First-principles data

## InAlPSb in Pmm2, +2.4% strain applied along the [001] axis
PBEsol+D3(BJ) results
V/N: 26.3 Å3/atom

## wurtzite indium nitride in P63mc
PET-OMat-S (machine-learned potential) results
V/N: 16.1 Å3/atom
measured: volume = 15.39 Å³/atom (diffraction)

## Pt2SiGe in Pmc21
SevenNet-0 (machine-learned potential) results
V/N: 16.4 Å3/atom

## YScAlN3 in Imm2, -1% (010) biaxial strain
DFT-PBEsol results
V/N: 11.3 Å3/atom